First-principles data

1. Zr<sub>2</sub>Nb<sub>3</sub>Fe (R-3m), Sn<sub>Nb</sub> center, 1 out of 12: HSE12s near-Fermi-level density of states (DOS, window half-width ≈ 0.4 eV) 0.625 states/eV per atom
2. ordered Hf<sub>0.5</sub>Ti<sub>0.5</sub>Ge<sub>2</sub> (C2/m), Ta<sub>Ti</sub> center, 1 out of 6: DFT (PBEsol) near-Fermi-level density of states (DOS, window half-width ≈ 0.4 eV) 0.538 states/eV per atom
3. ZrZn<sub>3</sub> (Pm-3m), Ta<sub>Zr</sub> center, 1 out of 8: optB88-vdW near-Fermi-level density of states (DOS, window half-width ≈ 0.4 eV) 0.625 states/eV per atom
4. ordered BaCoSi<sub>0.5</sub>Ge<sub>0.5</sub> (Imma): DFT (r2SCAN) (remark: doubtful: the cells may be in different spin or electronic states, so their differences needn't come from the stated change) near-Fermi-level density of states (DOS, window half-width ≈ 0.4 eV) 0.665 states/eV per atom
5. Co2FeSi (Fm-3m): MGGAC near-Fermi-level density of states (DOS, window half-width ≈ 0.4 eV) 0.232 states/eV per atom, degree of spin polarisation around E<sub>F</sub> 19.78 %, maximum spin magnetic moment on a single atom 3.144 μ_B [lab value: ordered moment = 2.6 μB (L2_1 full Heusler, for Fe, 300 K, XMCD at L2)]
6. Zr3InN (Cmcm): DFT (PBEsol) near-Fermi-level density of states (DOS, window half-width ≈ 0.4 eV) 0.599 states/eV per atom
7. Sc<sub>2</sub>SbTe (R-3m), Va<sub>Sc</sub><sup>0</sup> center, 28-atom supercell: r²SCAN+D3(BJ)-ATM near-Fermi-level density of states (DOS, window half-width ≈ 0.4 eV) 0.400 states/eV per atom
8. BaCu<sub>2</sub>P<sub>2</sub> (P4/nmm), Va<sub>P</sub><sup>0</sup> center (4-fold site), 30-atom supercell: optPBE-vdW (remark: doubtful: the average over energy may be far from the value at the Fermi level itself, and can even change the other way) near-Fermi-level density of states (DOS, window half-width ≈ 0.4 eV) 0.366 states/eV per atom
9. TaW<sub>3</sub>S<sub>5</sub>Se<sub>3</sub> (P1), As<sub>Se</sub> center (site 3 of 3), 1 out of 6: rVV10 near-Fermi-level density of states (DOS, window half-width ≈ 0.4 eV) 0.445 states/eV per atom
10. purple plague (AuAl<sub>2</sub>), Ga<sub>Au</sub> center, doped with 7.69% gallium: vdW-DF3-opt2 near-Fermi-level density of states (DOS, window half-width ≈ 0.4 eV) 0.266 states/eV per atom
11. Mn2Rh3Ge (P-3m1): DFT (PBEsol) near-Fermi-level density of states (DOS, window half-width ≈ 0.4 eV) 0.418 states/eV per atom, degree of spin polarisation around E<sub>F</sub> 37.78 %, maximum spin magnetic moment on a single atom 3.655 μ_B
12. Sn<sub>3</sub>P<sub>4</sub> (R-3m): hybrid DFT (HSE06) near-Fermi-level density of states (DOS, window half-width ≈ 0.4 eV) 0.169 states/eV per atom
13. HfRuRhIn (F-43m), Va<sub>Hf</sub><sup>0</sup> center, 32-atom supercell: optB88-vdW near-Fermi-level density of states (DOS, window half-width ≈ 0.4 eV) 0.424 states/eV per atom
14. GaSiSn<sub>2</sub>Bi<sub>2</sub> (Pm): hybrid DFT (HSE06) near-Fermi-level density of states (DOS, window half-width ≈ 0.4 eV) 0.435 states/eV per atom, E<sub>mix</sub> (ref. GaSnBi and SiSnBi, both I4mm) 14.58 meV/atom
15. CoPt<sub>4</sub>Ni<sub>4</sub> (I4/mmm), Fe<sub>Ni</sub> center, 1 out of 12: DFT (r2SCAN) near-Fermi-level density of states (DOS, window half-width ≈ 0.4 eV) 0.930 states/eV per atom, degree of spin polarisation around E<sub>F</sub> -56.95 %, net spin magnetisation per cell 22.76 μ_B, maximum spin magnetic moment on a single atom 3.340 μ_B
16. Rh<sub>3</sub>CoNi<sub>3</sub>Al<sub>7</sub> (P1): optB88-vdW near-Fermi-level density of states (DOS, window half-width ≈ 0.4 eV) 0.503 states/eV per atom